DFT results

Q: What does DFT-LDA give for hcp hafnium (space group P63/mmc, No. 194)?
A: The density of states within about 0.2 eV of the Fermi energy is 0.825 states/eV per atom, the direction-averaged Drude plasma frequency is 4.225 eV, the Drude plasma frequency for light polarized in the basal plane is 4.141 eV, the Drude plasma frequency for light polarized along c is 4.388 eV, the product of resistivity and electron mean free path, averaged over directions is 13.57 10⁻¹⁶ Ω m² and the ab-plane ρ × λ is 15.11 10⁻¹⁶ Ω m².

Q: What does r²SCAN give for NaCl-type yttrium monoselenide?
A: The density of states within about 0.2 eV of the Fermi energy is 0.489 states/eV per atom and the Fermi-surface average of vF is 8.609 10⁵ m/s.

Q: What does DFT-LDA give for tetragonal TaMo (space group P4/nmm, No. 129)?
A: The density of states within about 0.2 eV of the Fermi energy is 0.583 states/eV per atom and the Fermi-surface average of vF is 7.363 10⁵ m/s.

Q: What does rVV10 give for tetragonal HfZrV2N4 (space group P4/mmm, No. 123)?
A: The density of states within about 0.2 eV of the Fermi energy is 0.680 states/eV per atom, the spin polarisation in the vicinity of the Fermi level is 40.46 % and the largest local spin magnetic moment μ_spin is 1.061 Bohr magnetons.

Q: What does GGA-PBEsol give for fcc zirconium?
A: The density of states within about 0.2 eV of the Fermi energy is 1.424 states/eV per atom, the Fermi-surface average of vF is 5.082 10⁵ m/s, the Hill shear modulus is 32.40 GPa, the VRH-averaged elastic modulus E is 87.34 GPa, the C11 is 120.6 GPa and the C12 is 83.35 GPa.
Experimentally, Zr (P63/mmc) has a shear modulus of 36.3 GPa (sound velocities). Experimentally, Zr (hcp, P63/mmc) has a Young's modulus of 98 GPa.

Task: estimate the r²SCAN result for orthorhombic TiMo3 (space group Cmmm, No. 65).
Answer: density of states within about 0.2 eV of the Fermi energy 0.838 states/eV per atom, Fermi-surface average of vF 4.629 10⁵ m/s, Hill shear modulus 96.69 GPa, VRH-averaged elastic modulus E 253.7 GPa, direction-averaged Drude plasma frequency 6.563 eV and product of resistivity and electron mean free path, averaged over directions 7.134 10⁻¹⁶ Ω m²

Q: What does BLYP give for rock-salt hafnium nitride (space group Fm-3m, No. 225)?
A: The density of states within about 0.2 eV of the Fermi energy is 0.322 states/eV per atom and the Fermi-surface average of vF is 10.53 10⁵ m/s.

Task: estimate the r²SCAN result for BaAu2 (space group P6/mmm) (-0.5% biaxial strain in the (10-10) plane).
Answer: density of states within about 0.2 eV of the Fermi energy 0.317 states/eV per atom, Fermi-surface average of vF 6.273 10⁵ m/s, direction-averaged Drude plasma frequency 4.161 eV, product of resistivity and electron mean free path, averaged over directions 24.53 10⁻¹⁶ Ω m², energy relative to the unstrained structure 0.260 meV atom⁻¹ and average of the two in-plane principal stresses (tension taken as positive) -0.289 GPa